{"compound": "BN (boron nitride)", "space_group": "P-6m2, No. 187", "system": "+3% isotropic strain within the (0001) plane", "method": "PBE", "calculated smallest direct gap [eV]": 4.170, "experiment": "BN (hexagonal (layered), P63/mmc): smallest direct gap = 6.42 eV (film, 300 K, photocurrent excitation spectroscopy)"}
{"compound": "hexagonal close-packed osmium", "system": "(0001) in-plane biaxial strain of +2.25%, no out-of-plane cell relaxation", "method": "PBEsol", "mean distance to the nearest neighbour [Å]": 2.691, "shortest distance from Os to its first shell of neighbours [Å]": 2.691, "longest distance from Os to its first shell of neighbours [Å]": 2.791}
{"compound": "Ag3AuCu2Sn2", "space_group": "Amm2, No. 38", "system": "-2.25% isotropic strain within the (001) plane", "method": "PBE", "volume [Å³/atom]": 18.0}
{"compound": "CsMn2P2", "space_group": "I4/mmm, No. 139", "system": "magnetic ordering: ferromagnetic", "method": "PBEsol", "net magnetic moment [μB/atom]": 0.71}
{"compound": "Mn3Co2O5", "space_group": "R-3m", "system": "-0.75% biaxial strain in the (11-20) plane", "method": "PBE", "lattice constant c [Å]": 35.85, "density [g/cm³]": 5.960, "mean distance to the nearest neighbour [Å]": 2.134, "shortest distance from Mn to its first shell of neighbours [Å]": 2.109, "longest distance from Mn to its first shell of neighbours [Å]": 2.244, "strain normal to the (11-20) plane [%]": 1.274}
{"compound": "VMo3Te2S6", "space_group": "Pm", "system": "+0.8% uniaxial strain along [100]", "method": "LDA", "density of states within about 0.4 eV of the Fermi level [states/eV per atom]": 0.386, "energy relative to the unstrained cell [meV/atom]": 0.770, "uniaxial stress, positive in tension [GPa]": 1.315}
{"compound": "In2PI", "space_group": "P3m1, No. 156", "system": "under an applied pressure of 6 GPa", "method": "r2SCAN+D3(BJ)", "calculated band gap [eV]": 0.00}
{"compound": "InAlMgO4", "space_group": "R3m, No. 160", "system": "[11-20], [0001] shear strain component = +4.5%", "method": "r2SCAN+D3(BJ)-ATM", "calculated band gap [eV]": 3.01}